DFT results

KAg4In6 in P-6m2, No. 187 | LDA | bulk modulus B_0 64 GPa
Sc3InAl4N8 in R-3m | PET-MAD-S 1.6+D3(BJ) (machine-learned potential) | bulk modulus B_0 229 GPa
CoNiCu2 in P4mm, No. 99 | EAM (force field) | bulk modulus B_0 137 GPa
Li8GeO6 in P6_3cm, No. 185 | LDA | bulk modulus B_0 88 GPa
ordered Mg0.5Hg0.5I2 in P-4m2, No. 115 | PBE+D3(BJ) | bulk modulus B_0 13 GPa
Ta5TiC6 in Cmmm | MACE-MPA-0 (machine-learned potential) | bulk modulus B_0 359 GPa
ScGa2AlO6 in R3, No. 146 | MACE-MPA-0 (machine-learned potential) | bulk modulus B_0 185 GPa
orthorhombic SrH2 | PBEsol | bulk modulus B_0 41 GPa [expt.: SrH2 (P63/mmc): bulk modulus = 42.4 GPa (extrapolated to zero pressure from above about 7 GPa, at room temperature, by x-ray diffraction under compression, on a powder)]
In2GaAlSb4 in R3m, No. 160 | PBE+D3(BJ) | bulk modulus B_0 46 GPa
ordered Si0.875Ge0.125 in P-43m, No. 215, keeping the SnSi7 lattice | GFN1-xTB (tight binding) | bulk modulus B_0 65 GPa
ScTaGa2As2 in F222, No. 22 | SevenNet-l3i5 (machine-learned potential) | bulk modulus B_0 122 GPa
GePb9 in R3m, No. 160 | MACE-MPA-0 (machine-learned potential) | bulk modulus B_0 29 GPa
Cu3Cl2Br in Immm, No. 71 | PET-OMat-S (machine-learned potential) | bulk modulus B_0 59 GPa
In3NPAs in Imm2, No. 44 | PBEsol | bulk modulus B_0 77 GPa
Li6CSe in P-6m2, No. 187 | MACE-MPA-0 (machine-learned potential) | bulk modulus B_0 41 GPa
Co2Cd2N in Cmmm, No. 65 | PET-OMat-S (machine-learned potential) (remark: not the ground state) | bulk modulus B_0 97 GPa